DFT results

According to LDA, Zr6FeTe2 (space group P-62m) ([0001], [11-20] shear strain component = +2.25%) has a density of states N(E) averaged over approximately E_F ± 0.2 eV of 0.900 states/eV per atom.
According to PBE+D3(BJ), CuP2SbSe6 (space group P-31c) ((11-20) in-plane biaxial strain of +1.6%) has a cell length a of 6.532 angstrom, a lattice parameter c of 13.09 angstrom, a crystal density of 5.019 g cm⁻³, an average distance from each atom to its closest neighbor of 2.323 angstrom, a min. Se–1NN distance of 2.214 angstrom and a longest Se–X distance (X = first-shell neighbor) of 2.219 angstrom.
According to PBE+D3(BJ), PAsO4 (space group Pnma) ((001) in-plane biaxial strain of -2.4%) has a CBM effective mass of 1.13 m₀.
At the r2SCAN level, SiGe (space group P63/mmc) shows an incompressibility of 83 GPa.
According to LDA, Nb5N6 (space group P63/mcm) (+2% biaxial strain in the (11-20) plane) (remark: doubtful) has a density of states N(E) averaged over approximately E_F ± 0.4 eV of 0.300 states/eV per atom.
According to r2SCAN, SnSi3C2Ge2 (space group Pm) (P = 15 GPa) has a cell length a of 4.735 angstrom, a cell length b of 3.015 angstrom, a lattice parameter c of 7.850 angstrom, a crystal density of 5.516 g cm⁻³, an average distance from each atom to its closest neighbor of 2.016 angstrom and a min. C–1NN distance of 1.815 angstrom.
According to PBE, a sheet of VSnSe4 (+1% uniaxial strain along a shortest lattice vector) has a net spin moment of 0.14 Bohr magnetons per atom.
At the PBE level, PbBi (space group P4/mmm) ((110) in-plane biaxial strain of -3%, no out-of-plane cell relaxation) (remark: doubtful: the k-mesh, or the interpolation on it, may be too coarse) shows an average distance from each atom to its closest neighbor of 3.482 angstrom, a min. Pb–1NN distance of 3.482 angstrom and a longest Pb–X distance (X = first-shell neighbor) of 3.541 angstrom.
In the lab, unstrained CdSe (P63mc) shows a hole mass of 0.6 m_e (density-of-states). At the PBE level, cubic CdSe (space group F-43m) ((001) in-plane biaxial strain of -1%) shows a m_h* (harmonic average over directions) of 0.139 m₀, a strain energy per atom of 0.944 meV per atom and a half-trace of the in-plane stress tensor (compression negative) of -0.427 GPa.
According to PBEsol, Pb2Cd3S4Se (space group Imm2) (+1.5% biaxial strain in the (001) plane) has a m_h* (harmonic average over directions) of 0.953 m₀, a strain energy per atom of 1.017 meV per atom and a half-trace of the in-plane stress tensor (compression negative) of 0.418 GPa.
At the PET-OMAD-S (machine-learned potential) level, AlB2N3 (space group Cm) shows an atomic volume of 8.6 Å3/atom.
According to PBEsol, Sc6FeSb2 (space group P-62m) (-3% biaxial strain in the (0001) plane) has a density of states N(E) averaged over approximately E_F ± 0.2 eV of 0.906 states/eV per atom, a strain energy per atom of 18.72 meV per atom and a half-trace of the in-plane stress tensor (compression negative) of -4.792 GPa.
At the PBE level, defect chalcopyrite ZnAl2Se4 (remark: without LO-TO splitting) shows a highest phonon wavenumber at q = 0 (without LO–TO splitting) of 361 cm-1.
When CuMnSb (cubic half-Heusler, F-43m) is measured, the ordered moment is 3.9 μB (for Mn). At the PBE level, CuMnSb (space group I-4m2) shows a density of states N(E) averaged over approximately E_F ± 0.4 eV of 0.373 states/eV per atom and a highest spin moment of any atom of 3.826 μB.
At the CHGNet 0.3.0 (machine-learned potential) level, TaW2CN2 (space group P3m1) (P = 2 GPa) (remark: doubtful: it relaxed to a cell whose proportions differ from the given one's by over 8%) shows an atomic volume of 12.5 Å3/atom.
According to r2SCAN, SrCaHf2O6 (space group I-42m) ((001) in-plane biaxial strain of -1.2%) has an atomic volume of 13.0 Å3/atom.
When unstrained Hf3N4 (I-43d) is measured, the volume is 10.75 Å³/atom (diffraction). At the PET-MAD-S 1.6 (machine-learned potential) level, cubic Hf3N4 (space group I-43d) (+2% biaxial strain in the (111) plane) shows an atomic volume of 11.0 Å3/atom.
At the revTPSS level, TiSiO4 (space group P2) (remark: doubtful: it includes the strain energy of another functional's geometry) shows an E_form of -2.86 eV atom⁻¹.
According to PBE, BaCuGaP2 (space group I-4m2) (+3.38% shear strain between [100] and [001]) has a strain energy per atom of 0.725 meV per atom and a shearing stress (τ) of 0.480 GPa.
In the lab, TiCu (amorphous) at ambient pressure shows a density of 6.25 g/cm³. In the lab, TiCu (TiCu type (B11), P4/nmm) at ambient pressure shows a = 3.11 Å (Ti-rich side). According to PBE, γ-TiCu (space group P4/nmm) (at 3 GPa) has a cell length a of 3.099 angstrom, a lattice parameter c of 5.886 angstrom, a crystal density of 6.545 g cm⁻³, an average distance from each atom to its closest neighbor of 2.587 angstrom, a min. Ti–1NN distance of 2.626 angstrom and a longest Ti–X distance (X = first-shell neighbor) of 3.140 angstrom.
At the HSE06 level, Ga2AlAs2Sb (space group I-4m2) shows a calculated band-gap energy of 0.91 eV.
At the r2SCAN level, ZrH2 (space group Fm-3m) (fixed TiH2 cell) shows a density of states N(E) averaged over approximately E_F ± 0.2 eV of 0.347 states/eV per atom, a ⟨v_F⟩ of 3.215 10⁵ m/s, an elastic tensor component C11 of 212.6 GPa, an elastic tensor component C12 of 409.5 GPa and an elastic tensor component C44 of -93.92 GPa.
At the LDA level, CdHgSeTe (space group R3m) (P = 1 GPa) (remark: without LO-TO splitting) shows a highest phonon wavenumber at q = 0 (without LO–TO splitting) of 175 cm-1.
At the PBE level, Ba3HfSn2O9 (space group Cmmm) shows a CBM effective mass of 0.29 m₀.
At the PBE level, WReS4 (space group P-6m2) (P = 2 GPa) shows a calculated band-gap energy of 0.00 eV.
According to r2SCAN, ZrTiIr4 (space group F-43m) (P = 20 GPa) has a density of states N(E) averaged over approximately E_F ± 0.2 eV of 0.957 states/eV per atom.
As measured, unstrained NaFe4Sb12 (filled skutterudite, Im-3) has an ordered moment of 0.6 μB (powder, for Fe, 2 K, neutron diffraction). According to PBE, NaFe4Sb12 (space group Im-3) ((001) in-plane biaxial strain of +4.5%) has a density of states N(E) averaged over approximately E_F ± 0.4 eV of 0.684 states/eV per atom, a spin polarization ratio near the Fermi energy of -63.27 %, a highest spin moment of any atom of 0.919 μB, a strain energy per atom of 47.40 meV per atom and a half-trace of the in-plane stress tensor (compression negative) of 6.656 GPa.
According to r2SCAN, VRhO3 (space group R3c) has a net spin moment of 0.40 Bohr magnetons per atom.
According to PET-OMat-S (machine-learned potential), Hf2Ta3C5 (space group R-3m) has a G_H of 186.6 GPa and a Hill Young's modulus E_H of 456.8 GPa.
At the PBEsol level, ScBi2FeO6 (space group R3) ((0001) in-plane biaxial strain of +2.25%) (remark: not the ground state) shows a lattice strain Δd/d_0 of the (0001) planes of -1.664 %.
At the RPBE+D3 level, InAuSb2 (space group R3m) shows a density of states N(E) averaged over approximately E_F ± 0.2 eV of 0.620 states/eV per atom and a ⟨v_F⟩ of 6.020 10⁵ m/s.
At the PET-OMAD-S (machine-learned potential) level, TaNbC2 (space group R-3m) ((0001) in-plane biaxial strain of +2.4%) shows a strain energy per atom of 15.84 meV per atom and a half-trace of the in-plane stress tensor (compression negative) of 9.661 GPa.